According to PBE, hexagonal cobalt monoselenide (CoSe) (space group P6_3/mmc, no. 194) (under 6 GPa) has a volume per atom of 14.1 Å3/atom. Measurements on CoSe (P63/mmc) at ambient pressure find a volume of 15.12 Å³/atom (diffraction).
At the MACE-MPA-0+D3(BJ) (machine-learned potential) level, rhombohedral Sb2SSeTe (space group R3m, no. 160) (+1.5% (0001) biaxial strain) (remark: without LO-TO splitting) shows an ω_max(Γ) of 228 cm⁻¹.
According to LDA, SbB5P6 (space group Amm2) (on the lattice of AlB5P6) has a computed band gap Eg of 0.00 eV.
According to LDA, gamma-Si3N4 (space group Fd-3m) (+0.5% biaxial strain in the (001) plane) has a computed direct gap Eg,dir of 3.139 eV. As measured, unstrained Si3N4 (γ, spinel, Fd-3m) has a band gap of 5.05 eV (direct).